Simulation summary

compound; space group; case; functional; remark; result; measured
tetragonal KHI2; I4/mcm; (001) biaxial strain, ε = -1.5%; r2SCAN; -; "ΔE vs. the undeformed cell 1.553 meV per atom; ⟨σ_∥⟩ (tension positive) -0.486 GPa"; -
tetragonal RhRu2Al3; P4/mmm; -; PBEsol; -; E_f -0.81 eV/atom; -
monoclinic AuAsTe4; C2/m; at p = 6 GPa; PBEsol; -; lowest zone-center optical phonon frequency (negative if imaginary) 48.18 cm-1; -
Ga2Al5P4Sb3; R3m; -; r2SCAN; -; "unit cell dimension a 4.073 Å; lattice parameter c 70.19 Å; density 3.771 g/cc; ⟨d_NN⟩ 2.441 Å"; -
orthorhombic cadmium metatantalate (CdTa2O6); Imm2; -; DD-PBE0; -; calculated energy gap 4.47 eV; -
Ba2Sc2P2O; I4/mmm; -; PBEsol; -; "near-Fermi-level density of states (DOS, window half-width ≈ 0.2 eV) 0.663 states/eV per atom; Voigt–Reuss–Hill shear modulus 21.32 GPa; Young's modulus (Voigt–Reuss–Hill average) 52.07 GPa; stiffness matrix element C11 133.8 GPa; stiffness matrix element C12 30.88 GPa; stiffness matrix element C13 12.28 GPa"; -
hexagonal CsAcSe2; P63/mmc; (11-20) biaxial strain, ε = +1.6%; TPSS; -; atomic volume 40.0 Å3/atom; -
tetragonal VNb2Mn3; P4/mmm; at the lattice parameters of TaNb2Mn3; r2SCAN; -; "⟨d_NN⟩ 2.627 Å; average V-site bond length (8 nearest neighbors) 2.587 Å"; -
NiAs-type MgS; P63/mmc; -; DD-PBE0; -; calculated energy gap 4.85 eV; -
Pd2AgZn; P4/mmm; on the lattice of Au2AgZn; PBEsol; -; ρλ along the c-axis 11.53 10⁻¹⁶ Ω m²; -
cubic Ca4Pt; Pm-3m; -; PBEsol; -; atomic volume 35.0 Å3/atom; -
monoclinic PbN3Cl; P21/m; +2.4% [001] uniaxial strain, lateral dimensions fixed; PBEsol; -; "lowest zone-center optical phonon frequency (negative if imaginary) 27.95 cm-1; one-third of the trace of the high-frequency dielectric tensor 5.389; mean long-wavelength refractive index 2.321"; -
ScVO4; P2/c; -; r2SCAN; -; direction-averaged hole mass m_h (harmonic mean) 1.439 m_0; -
tetragonal hafnium monosulfide (HfS); I41md; -; vdW-DF3-opt1; -; lowest zone-center optical phonon frequency (negative if imaginary) 124.1 cm-1; -
rhombohedral Ga7P2Bi4Sb; R3m; -; MACE-MPA-0 (machine-learned potential); -; atomic volume 28.8 Å3/atom; -
B19 WIr; -; (010) biaxial strain, ε = -1.5%; SevenNet-0 (machine-learned potential); -; atomic volume 15.0 Å3/atom; unstrained WIr (Pmma): volume 14.78 Å³/atom (diffraction)
tetragonal CsCuC2; P4/mmm; -; r2SCAN; without LO-TO splitting; maximum zone-center phonon frequency (no LO-TO splitting) 1986 cm-1; CsCuC2 (P42/mmc): highest zone-centre phonon 1945 cm⁻¹ (powder, Raman)
tetragonal Ta3HfV2C6; P4mm; -; PET-OMat-S (machine-learned potential); -; B_0 282 GPa; -
tetragonal NaLiSe; P42/mmc; -; TPSS; -; atomic volume 22.8 Å3/atom; -
tetragonal MgScNO; P4/mmm; -; r²SCANh; -; calculated energy gap 1.97 eV; -
Sn2Pb3Se2Te3; R3m; -0.8% uniaxial strain along [1-100]; HSE06; -; calculated energy gap 0.46 eV; -
tetragonal HgZnTe2; I-42d; at p = 4.5 GPa; r2SCAN; without LO-TO splitting; maximum zone-center phonon frequency (no LO-TO splitting) 210 cm-1; -
monoclinic SbFeO3; Pm; -; LAK; "not the ground state; doubtful: it includes the strain energy of another functional's geometry"; E_f -1.58 eV/atom; -
tetragonal YRhAu2; P4/mmm; -; HSE06; -; lowest zone-center optical phonon frequency (negative if imaginary) 94.63 cm-1; -
monoclinic BaHfAs2O8; C2/m; -; TASK; doubtful; direction-averaged hole mass m_h (harmonic mean) 4.169 m_0; -
cubic Sc4PSe3; Pm-3m; (111) biaxial strain, ε = +2%; PET-OMAD-S (machine-learned potential); -; "ΔE vs. the undeformed cell 6.395 meV per atom; ⟨σ_∥⟩ (tension positive) 2.786 GPa"; -
trigonal BaPb2S3; P-3m1; -; r2SCAN; doubtful; direction-averaged hole mass m_h (harmonic mean) 0.333 m_0; -
half-Heusler YNiSb; -; (001) biaxial strain, ε = -2.4%; PBEsol; without LO-TO splitting; maximum zone-center phonon frequency (no LO-TO splitting) 222 cm-1; -
tetragonal KN3; I4/mcm; -; MS1; -; atomic volume 17.0 Å3/atom; volume 16.62 Å³/atom (diffraction)
AsP; P-3m1; at 4 GPa; HSE06+D3(BJ); without LO-TO splitting; maximum zone-center phonon frequency (no LO-TO splitting) 449 cm-1; -
monoclinic Sb2S2Te; C2/m; -; rev-vdW-DF2; doubtful; direction-averaged hole mass m_h (harmonic mean) 0.675 m_0; -
chalcopyrite copper aluminium disulphide; -; +3% [001] uniaxial strain, lateral dimensions fixed; PBEsol; -; ε_s 9.0; unstrained CuAlS2 (I-42d): static permittivity 7.78 (average over crystal directions)